1. CaMg2Cu2, (010) film, about 9 Å thick (on the ordered crystal's own axes), with In for the outermost Mg: DFT (r2SCAN) WF 3.78 eV
2. BiCoCuSn (space group No. 156), (11-20)-oriented surface, 6.1 Å film: HSE12 density of states within about 0.2 eV of the Fermi energy 0.369 states/eV per atom
3. C₂I₃N₂Rb (space group No. 59), V_N⁰ defect, 32-atom cell: mBEEF total spin magnetic moment of the cell 1 μ_B
4. BiP₄S₄Sb₃ (space group No. 1): MACE-MPA-0+D3(BJ) (machine-learned potential) (remark: doubtful: it relaxed to a cell whose proportions differ from the given one's by over 8%) E_f -0.08 eV atom⁻¹
5. Sr4Ca3, (110) film, about 10 Å thick ({110} on the underlying cubic axes), with Sc for the outermost Ca: vdW-DF-cx WF 1.26 eV
6. CrP₂ (chromium diphosphide) (space group No. 12), (100)-oriented surface, 7.1 Å film: hybrid DFT (HSE06) density of states within about 0.2 eV of the Fermi energy 0.212 states/eV per atom
7. InS₆Ti₃ (space group No. 148), (11-20)-oriented surface, 5.8 Å film: DFT (PBEsol) WF 4.69 eV
8. GePtSn (space group No. 216), (110)-oriented surface, 4.4 Å film: hybrid DFT (HSE06) density of states within about 0.2 eV of the Fermi energy 0.323 states/eV per atom
9. In₅LaRh₆ (space group No. 65), V_Rh⁰ defect (13-fold site), 36-atom cell: DFT (r2SCAN) density of states within about 0.4 eV of the Fermi energy 0.404 states/eV per atom
10. Al₂InP₃ (space group No. 156), Ge_Al defect (site 4 of 4), 1 in 16: DFT (PBEsol) substitution energy 1.64 eV
11. Cs₃ScF₆ (cesium hexafluoroscandate) (space group No. 225): SevenNet-0 (machine-learned potential) volume 23.4 Å3/atom
12. FeSn (iron monostannide), (10-11)-cut slab, about 8 Å thick, with Pb for the outermost Sn: DFT (PBEsol) WF 4.19 eV
13. Al6N5As (space group R3): hybrid DFT (HSE06) calculated largest energy gap near the Fermi level 3.165 eV, calculated occupied-unoccupied gap 3.165 eV
14. ordered In₀.₆Ga₀.₄As₀.₈Sb₀.₂ (space group No. 8), Fᵢ⁰ defect, 30-atom cell, from the pure elements: DFT (PBEsol) defect formation enthalpy ΔHf -1.57 eV
15. AgSO₄ (silver(II) sulfate) (space group No. 82): DFT (PBEsol) (remark: without LO-TO splitting) highest Γ-point phonon frequency 1012 cm⁻¹ [experimental value: AgSO4 (beta, monoclinic CuSO4-related, P21/c): highest zone-centre phonon 1184 cm⁻¹ (powder, Raman spectroscopy)]
16. TiRuNiAl (space group F-43m), Cu substituting for Ni, 1 in 8: mBEEF density of states within about 0.4 eV of the Fermi energy 0.631 states/eV per atom
17. In3GaAs3Sb (space group P1), neutral In-on-Sb antisite, 32-atom cell, from the pure elements: r2SCAN+D3(BJ) (remark: doubtful: it includes the strain energy of another functional's geometry) defect formation enthalpy ΔHf 1.47 eV
18. 3R-calcium digermanide (space group No. 166), (11-20)-oriented surface, 7.9 Å film: DFT (PBEsol) density of states within about 0.2 eV of the Fermi energy 0.529 states/eV per atom
19. D011 nickel trialuminide, Sn_Ni defect, 1 in 8: DFT (r2SCAN) (remark: doubtful) substitution energy 3.87 eV
20. Ca₄Mg (space group No. 87), (110)-oriented surface, 13.6 Å film: MEAM (force field) surface formation energy 0.40 J/m^2
21. Mg4Se3S (space group R3m): DFT (r2SCAN) G_VRH 8.44 GPa, modulus of elasticity (Hill average) 23.58 GPa, energy of mixing ΔE_mix (reference states: MgSe and MgS, both in space group I-43m) 1.573 meV atom⁻¹, polycrystalline Poisson's ratio ν (Hill average) 0.398, longitudinal wave velocity of the polycrystalline aggregate 4.547 km/s, shear sound speed (polycrystalline) 1.874 km/s
22. ordered Hg₀.₇₅Zn₀.₂₅S, (010)-cut slab, about 8 Å thick (on the ordered crystal's own axes), with Te for the outermost S: HSEsol E_vac − E_CBM 3.86 eV
23. CsFe₂Sb₂ (space group No. 139): HISS (remark: doubtful: the cells may differ in a second way, such as a distortion that only some of them made, so their differences needn't come from the stated change) density of states within about 0.4 eV of the Fermi energy 0.292 states/eV per atom, spin polarization P close to the Fermi level -18.44 %, maximum spin magnetic moment on a single atom 2.935 μ_B
24. Ti2NbAl3 (space group Cmmm), neutral Ti-on-Nb antisite, 36-atom cell, from the pure elements: rev-vdW-DF2 (remark: doubtful: it includes the strain energy of another functional's geometry) defect formation enthalpy ΔHf -0.14 eV